{"formula": "V₃Al", "sg": "Pm3̄n, no. 223", "xc": "DFT-PBE", "D_calc [g cm⁻³]": 5.38, "decomposition energy (negative if stable) [meV atom⁻¹]": 6, "cohesive energy of the solid [eV/atom]": 5.03, "density of states at the Fermi level [per eV per atom]": 1.95}
{"formula": "LuCoH₃", "sg": "Cmcm, no. 63", "xc": "DFT-r2SCAN", "D_calc [g cm⁻³]": 9.13, "decomposition energy (negative if stable) [meV atom⁻¹]": 15, "cohesive energy of the solid [eV/atom]": 3.75}
{"formula": "CrSi₂N₄", "sg": "P6₃/mmc, no. 194", "xc": "DFT-r2SCAN", "D_calc [g cm⁻³]": 3.92, "decomposition energy (negative if stable) [meV atom⁻¹]": 143, "cohesive energy of the solid [eV/atom]": 5.53}
{"formula": "rubidium dihydrogen phosphate (RbH₂PO₄)", "sg": "P1, no. 1", "xc": "rev-vdW-DF2", "volume [Å³/atom]": 14.2, "experiment": "RbH2PO4 (Fdd2): volume = 13.04 Å³/atom (diffraction)"}
{"formula": "CsInO₂", "sg": "P4/nmm, no. 129", "xc": "r2SCAN+rVV10", "volume [Å³/atom]": 19.8}
{"formula": "iron oxyfluoride (FeOF)", "sg": "Cm, no. 8", "case": "transition: Curie", "xc": "r2SCAN linear response", "θ_CW (linear response) [K]": -1404, "magnon bandwidth from linear-response theory [meV]": 131}
{"formula": "K₂SrSnI₆", "sg": "P2₁/c, no. 14", "xc": "DFT-r2SCAN", "net magnetization [μB/atom]": 0.00}
{"formula": "LiFe(CN₂)₂", "sg": "Pnnm, no. 58", "xc": "DFT-r2SCAN", "D_calc [g cm⁻³]": 2.86, "decomposition energy (negative if stable) [meV atom⁻¹]": 65, "cohesive energy of the solid [eV/atom]": 5.29}
{"formula": "Mn₂TeO₆", "sg": "P2₁/c, no. 14", "xc": "r2SCAN+U", "largest atom-resolved magnetic moment [Bohr magnetons]": 3.37, "magnetic polarization J [T]": 0.96}
{"formula": "Li₃Fe(PO₄)₂", "sg": "C2/m, no. 12", "xc": "r2SCAN+U", "largest atom-resolved magnetic moment [Bohr magnetons]": 4.05, "magnetic polarization J [T]": 0.00, "E(lowest non-FM order) − E(FM) [meV per magnetic atom]": -10}
{"formula": "CaFe2PtO6", "sg": "C2/c", "xc": "DFT-HSE06", "calculated lowest direct bandgap [eV]": 3.14, "D_calc [g cm⁻³]": 5.96}
{"formula": "Si5As3H", "sg": "C2/m", "case": "gap: G0W0, wavelength: 589, thickness: 500", "xc": "an independent-particle absorption spectrum (r2SCAN+rVV10, shifted to G0W0's gap)", "calculated absorption onset offset E_onset − E_g [eV]": 0.59, "refractive index at a wavelength of 589 nm": 3.27, "double refraction for 589 nm light": 0.355}